Computed values

CuMg2V2O8 (P21/c), (10-1) surface
functional: r²SCAN+rVV10
surface formation energy: 1.12 J/m2

ZrMn6Ga2Sn4 (P6/mmm), double counting: fixed, bands: r2scan, kelvin: 600
functional: r²SCAN+DMFT at 600 K with a fixed double counting
share of the density of states projected onto magnetic ions at the poorer gap edge in dynamical mean-field theory (0 if there is no gap or a wide band sets it): 0.00 %

AgCuSnTe₄Zn (#82)
functional: DFT-r2SCAN
ΔHf: -0.26 eV/atom

SeTe (#1), (011) face
functional: r²SCAN+rVV10
surface formation energy: 0.27 J/m2

PKU-5 (Al4B6O15)
functional: QSGW with the vertex
quasiparticle band gap from QSGW including vertex corrections: 10.33 eV
minimum direct band gap from QSGW with vertex corrections: 10.56 eV

murdochite-type Mg₆MnO₈, (100) face
functional: r²SCAN+U
surface formation energy: 1.15 J/m2

Mg₂NSn (#194)
functional: DFT-r2SCAN
magnetic moment per atom: 0.00 Bohr magnetons per atom

Co₆GaY₁₂ (#204)
functional: DFT-r2SCAN
ΔHf: -0.13 eV/atom

SrCa2Sb2 (P-3m1)
functional: r²SCAN+rVV10, without spin-orbit coupling, over all directions
conduction-band effective mass: 0.66 mₑ

Cr₃NaO₈ (#12)
functional: r²SCAN+U
ΔHf: -1.92 eV/atom

BI3 (P63/m), (10-13) surface
functional: r²SCAN+rVV10
surface formation energy: 0.12 J/m2

CuGeSi₃Zr₂ (#63)
functional: DFT-r2SCAN
magnetic moment per atom: 0.00 Bohr magnetons per atom

SbSnTi₄ (#107)
functional: DFT-r2SCAN
average volume per atom: 19.0 Å³/atom

TiPt8 (I4/mmm)
functional: DFT-r2SCAN
modulus of elasticity in shear: 91 GPa
Young's modulus E: 245 GPa

AgBa₂ClO₂ (#166)
functional: r²SCAN+rVV10
modulus of elasticity in shear: 14 GPa
Young's modulus E: 38 GPa

GaAlSb2 (I-42d)
functional: DFT-HSE06
calculated smallest valence-to-conduction band separation at the same k-point: 1.57 eV
calculated Eg (with SOC): 1.19 eV

La₄Mo₂O₁₁ (#86)
functional: DFT-r2SCAN
magnetic moment per atom: 0.00 Bohr magnetons per atom

CsCuO₂ (#63)
functional: DFT-r2SCAN
average volume per atom: 21.9 Å³/atom
measured: volume = 21.59 Å³/atom (diffraction)

SrCd2P2 (P-3m1)
functional: DFT-HSE06
calculated smallest valence-to-conduction band separation at the same k-point: 1.48 eV
measured: band gap = 1.29 eV (a direct gap, at 298 K, by photoluminescence, on a powder)

Cu₂SnZr (#194), (101̄0) face
functional: DFT-r2SCAN
surface formation energy: 1.53 J/m2

wurtzite GaP (#186)
functional: QSGW with the vertex
minimum direct band gap from QSGW with vertex corrections: 2.37 eV
quasiparticle band gap from QSGW including vertex corrections: 2.37 eV
measured: GaP (P63mc): band gap = 2.19 eV (nanostructure, film, 10 K, photoluminescence excitation); GaP (wurtzite, P63mc): band gap = 2.13 eV (nanostructure, 4 K)

KMnO₆WY (#4)
functional: a test of r²SCAN's magnetic order (no splitting calculated)
remark: not an altermagnet
average altermagnetic spin splitting (HSE06): 0.000 eV

K₂LiO₄V (#12)
functional: DFT-HSE06
calculated smallest valence-to-conduction band separation at the same k-point: 5.70 eV

La₃N₆Ta₂ (#139), (102) face
functional: DFT-r2SCAN
work function φ: 2.83 eV